| compound | space group | system | theory | remark | result | measured |
|---|---|---|---|---|---|---|
| hafnium(IV) silicate (HfSiO4) | P2 | -2.25% strain applied along the [010] axis | HSE06@PBE | - | calculated Eg (direct) 6.392 eV | - |
| BiSbSeTe2 | Cm | - | PBE+D3 | - | calculated Eg (direct) 0.258 eV | - |
| Mg2PCl | R3m | - | PBE+D3(BJ) | doubtful: the gap is so narrow that the bands may be inverted | mh* (harmonic average over directions) 0.359 m₀ | - |
| SnAl2CaO6 | R32 | at a pressure of 10 GPa | r2SCAN | - | calculated electronic band gap 1.8 eV | - |
| CuInSSe | Pmm2 | -2.25% uniaxial strain along [100], other dimensions held | MACE-MPA-0 (machine-learned potential) | - | energy relative to the unstrained structure 3.518 meV per atom; tension-positive uniaxial stress -2.155 GPa | - |
| In3Co | P6_3/mmc | - | PBEsol | - | average volume per atom 23 Å³ per atom | In3Co (P42/mnm): volume 20.68 Å³/atom (diffraction) |
| AgLaSeTe | R3m | - | PET-MAD-S 1.6+D3(BJ) (machine-learned potential) | doubtful: it relaxed to a cell whose proportions differ from the given one's by over 8% | C11 78.43 GPa; C12 54.82 GPa; C13 41.26 GPa; C33 62.74 GPa; C44 4.13 GPa | - |
| GaSc2YN4 | R3m | keeping the YSc2InN4 lattice | r2SCAN | without LO-TO splitting | highest optical phonon frequency at Γ 600 cm-1 | - |
| PbZnTi4C2 | P-6m2 | - | PBE | - | average volume per atom 15 Å³ per atom | - |
| moissanite-6H (carborundum) | - | P = 12 GPa, initial structure P63mc, form 2 | non-SCC DFTB (tight binding) | - | H − H(P63mc, form 1) -2.90 meV per atom | - |
| germanium(II) selenide (GeSe) | - | ultrathin sheet, -0.5% in-plane biaxial strain | PBE | doubtful | VBM depth below vacuum 5.6 eV | - |
| cubic perovskite barium titanium oxide | - | -4.5% isotropic strain within the (001) plane | r2SCAN | - | me* 0.59 m₀ | BaTiO3 (P4mm): electron mass 6.5 m_e (n-type) |
| SnGeSi4N8 | Pm | - | HSE06@PBE | - | calculated Eg (direct) 4.184 eV | - |
| NbBGe2 | R3m | at a pressure of 5 GPa | PBEsol | - | volumetric strain -3.653 % | - |
| tungstic oxide (WO3) | P4/nmm | +1.6% biaxial strain parallel to (001), zero out-of-plane strain | WC | - | calculated Eg (direct) 0.384 eV | unstrained WO3 (P21/c): smallest direct gap 3.5 eV (direct optical gap, photoelectrochemical) |
| B2 ScRu | Pm-3m | +0.75% biaxial strain in the (001) plane | PBEsol | - | average volume per atom 16 Å³ per atom | unstrained ScRu (Pm-3m): volume 16.43 Å³/atom (diffraction) |
| hcp Zn | P63/mmc | +1% uniaxial strain along [0001] | PET-OMat-S (machine-learned potential) | - | average volume per atom 15 Å³ per atom | unstrained Zn (P63/mmc): volume 15.21 Å³/atom (diffraction) |
| WMoS2Se2 | - | sheet, +0.8% biaxial strain in its plane | PBE | doubtful | electron affinity χ 3.8 eV | - |
| diamond (carbon) | - | - | PBEsol | without LO-TO splitting | highest optical phonon frequency at Γ 1304 cm-1 | highest zone-centre phonon 1332 cm⁻¹ (diamond, single crystal, T2g, Raman) |
| AuCs2SbI6 | P4/mmm | - | MACE-MPA-0 (machine-learned potential) | - | bulk elastic modulus 16 GPa | - |
| TaNiN2 | P-6m2 | - | PBE | - | average volume per atom 10 Å³ per atom | - |
| SnHfPb2O6 | Pmm2 | - | LDA | doubtful: it includes the strain energy of another functional's geometry | formation energy per atom -2.3 eV atom⁻¹ | - |
| ordered Ge0.5Si0.5O2 | I-4m2 | keeping the SnSiO4 lattice | GW (G₀W₀@PBE) | - | calculated electronic band gap 3.7 eV | - |
| Bi2Te2S | R-3m | +1.2% isotropic strain within the (0001) plane | PBE+D3(BJ) | - | strain along the (0001) plane normal -1.426 % | - |
| cubic perovskite strontium titanium oxide | - | - | GW (G₀W₀@PBE) | - | calculated electronic band gap 3.3 eV | band gap 3.25 eV (cubic perovskite) |
| ordered W0.5Mo0.5Se2 | Pmmn | +0.5% isotropic strain within the (010) plane | GFN1-xTB (tight binding) | - | average volume per atom 20 Å³ per atom | - |
| ordered InTa0.5Nb0.5P2Br2 | - | ultrathin sheet | LDA | doubtful: it includes the strain energy of another functional's geometry | formation energy per atom -0.4 eV atom⁻¹ | - |
| tungsten diphosphide (WP2) | C2/m | - | LDA | - | density of states N(E) averaged over approximately EF ± 0.2 eV 0.261 states/eV per atom | - |
| TaMo | Cmmm | - | PBE | - | average volume per atom 17 Å³ per atom | - |
| Cu3Pd3CoMn | P-4m2 | - | PBEsol | - | volumetric mass density 10.02 g cm⁻³; mean nearest-neighbour distance 2.580 Å; lattice parameter along the a axis 3.731 Å; length of lattice vector c 7.426 Å; average Cu-site bond length (12 nearest neighbors) 2.619 Å | - |
| WSe3 | Pm-3m | - | AM05 | - | C44 15.31 GPa; Poisson's ratio νH in the Hill approximation 0.332; polycrystalline P-wave velocity 4.562 km/s; vt (polycrystal) 2.287 km/s; elastic-constant Debye temperature TD 247.9 K | - |
| Zn5Se2Te3 | Cm | - | SevenNet-0 (machine-learned potential) | - | formation energy per atom -0.6 eV atom⁻¹ | - |